Compound, Symmetry, Case, Theory, Remark, Volume [Å³/atom], experiment
HfRu3Nb2N6 (hafnium ruthenium niobium nitride), "P3m1, No. 156", -, MACE-MPA-0 (machine-learned potential), doubtful: it relaxed to a cell whose proportions differ from the given one's by over 8%, 11.5, -
Ca2AuInO4 (calcium gold indium oxide), "P4/mmm, No. 123", -, RPBE, -, 15.4, -
ZrTaTi2Si4 (zirconium tantalum titanium silicide), "Pmmm, No. 47", pressure: 8 GPa, optB86b-vdW, -, 14.9, -
ordered PtSi0.25Ge0.75, "Pm, No. 6", "(001) biaxial strain, ε = +1%", r²SCAN, -, 16.3, -
ordered Ba0.5Ca0.5TiO3, "Amm2, No. 38", "(001) biaxial strain, ε = -1%", r²SCAN, -, 12.1, -
Tl2TeCl6, "Fm-3m, No. 225", "(001) biaxial strain, ε = +0.75%", DFT-LDA, -, 25.6, unstrained Tl2TeCl6 (Fm-3m): volume = 28.68 Å³/atom (diffraction)
fluorite-type PtSn2, Fm-3m, -, PET-MAD-S 1.6 (machine-learned potential), -, 22.7, volume = 22.25 Å³/atom (diffraction)
HfTa2Si6 (hafnium tantalum silicide), "C222, No. 21", "(010) biaxial strain, ε = +1.6%", PET-OMat-S (machine-learned potential), -, 15.6, -